Calculated properties

Calculations on a neutral selenium-site vacancy (next to 3 Mo) in ordered W0.5Mo0.5Se2 (P-6m2) (24 atoms per supercell, pure elements as reference) with MACE-MPA-0+D3(BJ) (machine-learned potential) yield a defect formation enthalpy ΔHf of 2.92 eV. With DFT-PBE, we obtain for the (10-10) surface of ruthenium (Ru) (7.0 Å thick layer) an electron work function of 4.80 eV. In the lab, it shows a work function of 4.6 eV (single crystal, (10-10) face, recommended from several methods). Calculations on the (11-20) C1 N1 Ti2 surface (R-3m) (6.0 Å thick layer) with DFT (LDA) yield a γ_surf of 3.71 J m-2. Calculations on the (11-20) ordered GaP0.6As0.4 surface (R3m) (7.9 Å thick layer) with PBE0 yield a calculated energy band gap of 2.51 eV. When bulk GaP0.6As0.4 (alloy, F-43m) is measured, the band gap is 2.1 eV (300 K). Calculations on a 2D sheet of silicon diselenide (SiSe2) with DFT-PBE yield an E_vac − E_CBM of 3.27 eV. Calculations on hcp Mg (P63/mmc) with rSCAN (remark: doubtful: the k-mesh, or the interpolation on it, may be too coarse) yield a density of states within about 0.2 eV of the Fermi energy of 0.387 states/eV per atom. Calculations on the (11-20) As1 Hg2 I1 surface (R3m) (9.0 Å thick layer) with DFT-PBEsol yield a ⟨dNN⟩ of 2.588 angstrom, a slab thickness between the outermost nuclei of 7.240 angstrom and a shortest interatomic contact of 2.487 angstrom. With DFT-r2SCAN, we obtain for the (100) Al2 Ni1 Pt1 surface (Pmn21) (6.2 Å thick layer) a density of states within about 0.2 eV of the Fermi energy of 0.361 states/eV per atom. With DFT-PBEsol, we obtain for CoNiGeSi (P21/m) a shortest interatomic contact of 2.270 angstrom. With DFT-PBEsol, we obtain for the (11-20) NiAs-type nickel bismuthide surface (6.2 Å thick layer) a density of states within about 0.4 eV of the Fermi energy of 0.787 states/eV per atom. With DFT-PBE, we obtain for PdNiSi2 (Pmc21) a lattice constant a of 3.396 angstrom, a lattice parameter b of 5.931 angstrom, a lattice parameter c of 5.411 angstrom, a density ρ of 6.744 g cm⁻³, a ⟨dNN⟩ of 2.349 angstrom and a shortest interatomic contact of 2.326 angstrom. Calculations on a sulfur-on-nitrogen substitution in ordered Ta0.5Nb0.5N (P-6m2) (1 in every 24 substituted) with DFT-PBE (remark: doubtful: it includes the strain energy of another functional's geometry) yield an energy of substitution of 3.25 eV. Calculations on the (11-20) surface of BeHg2Zn2Te5 (R3m) (8.8 Å film) with PET-MAD-S 1.6+D3(BJ) (machine-learned potential) yield a γ_surf of 0.33 J m-2. With PET-OMAD-S (machine-learned potential), we obtain for LaLuB12 (Fm-3m) an enthalpy of formation of -0.26 eV per atom. With DFT (LDA), we obtain for ordered Ga1.5Al0.5O3 (Cm) a volume per atom of 10.1 Å3/atom. Calculations on the (100) γ-TiCu surface (6.2 Å thick layer) with DFT-r2SCAN (remark: doubtful: it includes the strain energy of another functional's geometry) yield a γ_surf of 2.26 J m-2.